Computed values

| compound | space group | system | method | result | expt. |
|---|---|---|---|---|---|
| Rb2UWSb2O12 | P2 | - | Boltzmann equation in r²SCAN | share of the lattice thermal conductivity that is tunnelling between modes at 300 K by the Boltzmann equation in r2SCAN 10.00 %; ratio of the best direction's lattice thermal conductivity to the worst's at 300 K by the Boltzmann equation in r2SCAN 4.79; lattice thermal conductivity in its worst direction at 300 K by the Boltzmann equation in r2SCAN 0.68 W/(m K); mean width of the phonons, as a share of their frequency, in r2SCAN at 300 K 2.2 %; mean lattice thermal conductivity in r2SCAN at 300 K 2.27 W/(m K) | - |
| PbBiS3Cl | C2/m | - | r²SCAN+rVV10 | calculated band gap 1.15 eV | - |
| Au3Ge2Si3P6 | I-43m | - | hybrid DFT (HSE06) | calculated least direct gap 0.77 eV | - |
| tetragonal MnFeAs | P4/nmm | - | DFT (r2SCAN) | volume 14.6 Å³ per atom | volume = 14.00 Å³/atom (diffraction) |
| Pb2MgMoO6 | Pnma | - | r²SCAN+U | magnetic moment 0.00 μB per atom | - |
| 3R-LaCuO2 | - | - | hybrid DFT (HSE06) | highest vibration at Γ, without the longitudinal shift, in HSE06 643 cm⁻¹; strength of the strongest infrared line in HSE06 1276 km/mol per formula unit; strength per volume of all the infrared lines in HSE06 29.83 km/mol per Å³; share of the strongest infrared line in the strength of all, in HSE06 59 %; frequency of the strongest infrared line in HSE06 279 cm⁻¹ | highest zone-centre phonon = 652 cm⁻¹ (3-layer polytype, powder, Raman) |
| CdBe3Te4 | I-42m | start: r²SCAN | G0W0@r²SCAN | least direct gap by G0W0 from r2SCAN 3.26 eV; excess of the least direct gap over the band gap by G0W0 from r2SCAN 0.04 eV | - |
| Hf4AsN4Br2 | P6_3/mmc | - | r²SCAN+D4 | density 8.96 g/cm³; energy above competing phases 24 meV/atom; states at Fermi level 0.13 per eV per atom | - |
| MgInAlS4 | Imma | - | evGW0 from r²SCAN | least direct gap by evGW0 2.65 eV | - |
| Y3Cu2AuTe6 | P31m | - | DFT (r2SCAN) | volume 29.1 Å³ per atom | - |
| ordered Bi2Te1.5S1.5 | R3m | - | BSE on r²SCAN | linear dichroism of the S K edge 0.06 Mb; depth of the S K edge's first peak under the conduction band by the Bethe-Salpeter equation -1.9 eV | - |
| LiAgSb (331) surface | F-43m | - | DFT (r2SCAN) | surface energy 0.62 J/m² | - |
| Al2GeO5 | Pnma | temperature: 300 | DFT (r2SCAN) | lattice thermal conductivity in its best direction at 300 K by the Boltzmann equation in r2SCAN 13.93 W/(m K); mean lattice thermal conductivity with one isotope of each element at 300 K by the Boltzmann equation in r2SCAN 9.40 W/(m K); share of the heat-carrying phonons' scattering that is by four-phonon collisions at 300 K by the Boltzmann equation in r2SCAN 19.3 %; free path beyond which half of the heat is carried at 300 K by the Boltzmann equation in r2SCAN 55.4 nm; lattice thermal conductivity along a at 300 K by the Boltzmann equation in r2SCAN 6.04 W/(m K); lattice thermal conductivity along b at 300 K by the Boltzmann equation in r2SCAN 7.91 W/(m K) | - |
| dolomite-type MgSn(BO3)2 | - | - | hybrid DFT (HSE06) | volume 9.6 Å³ per atom | volume = 9.55 Å³/atom (diffraction) |
| beta-cristobalite-type germanium dioxide | I-42d | temperature: 300, grain: 20 | DFT (r2SCAN) | lattice thermal conductivity in its best direction at 300 K by the Boltzmann equation in r2SCAN 11.91 W/(m K); mean lattice thermal conductivity with one isotope of each element at 300 K by the Boltzmann equation in r2SCAN 10.72 W/(m K); share of the heat-carrying phonons' scattering that is by four-phonon collisions at 300 K by the Boltzmann equation in r2SCAN 40.3 %; free path beyond which half of the heat is carried at 300 K by the Boltzmann equation in r2SCAN 24.1 nm; lattice thermal conductivity along a at 300 K by the Boltzmann equation in r2SCAN 11.91 W/(m K); lattice thermal conductivity along b at 300 K by the Boltzmann equation in r2SCAN 11.91 W/(m K) | GeO2 (P42/mnm): thermal conductivity = 52.9 W/(m K) (film, 1100 nm, along c, 300 K, time-domain thermoreflectance) |
| Cu13Mg6Co3RhSb3O26 | C2 | - | r²SCAN+U | bulk modulus 148 GPa | - |
| KMg2ScS4 (01-13) surface | P-3m1 | - | DFT (r2SCAN) | surface energy 0.57 J/m² | - |
| Rb2Hf3O6(O2) | C2/m | - | hybrid DFT (HSE06) | magnetic moment 0.00 μB per atom | - |
| Zn2SnGeP4 | I-4 | temperature: 300 | r²SCAN+rVV10 | lattice thermal conductivity in its best direction at 300 K by the Boltzmann equation in r2SCAN 35.05 W/(m K); mean lattice thermal conductivity with one isotope of each element at 300 K by the Boltzmann equation in r2SCAN 38.39 W/(m K); share of the heat-carrying phonons' scattering that is by four-phonon collisions at 300 K by the Boltzmann equation in r2SCAN 10.4 %; free path beyond which half of the heat is carried at 300 K by the Boltzmann equation in r2SCAN 450.4 nm; lattice thermal conductivity along a at 300 K by the Boltzmann equation in r2SCAN 35.05 W/(m K); lattice thermal conductivity along b at 300 K by the Boltzmann equation in r2SCAN 35.05 W/(m K) | - |
| K2NiO2 | Pa-3 | - | r²SCAN+U | shear modulus 8 GPa; Young's modulus 21 GPa | - |
| Be2Ge5N8 | P2_1/m | - | DFT (PBEsol) | volume 10.5 Å³ per atom | - |
| Sr3LuBi3 | Pnma | - | phonons at Γ and the response to a field (r²SCAN+rVV10) | static permittivity, as AMSET was given it 15.6; polar phonon's effective energy 14 meV | - |
| half-Heusler LiMgSb | F-43m | - | r²SCAN+rVV10 | magnetic moment 0.00 μB per atom | - |
| chlorotrifluoromethane (CClF3) | R3m | (12-32) facet | r²SCAN+rVV10 | surface energy 0.09 J/m² | - |